Calculated properties

Calculations on orthorhombic silver gallium disulfide with HSE06 yield a cell parameter a of 6.674 Å, a b-axis length of 8.075 Å and a c lattice constant of 6.488 Å. When AgGaS2 (Pna21) is measured, a = 6.577, b = 8.066, c = 6.451 Å (nanostructure, powder XRD, on the paper's own axes).

Calculations on orthorhombic Ag2TeS (Cmc21, No. 36) with r²SCAN yield a cell parameter a of 4.546 Å, a b-axis length of 10.39 Å and a c lattice constant of 8.437 Å.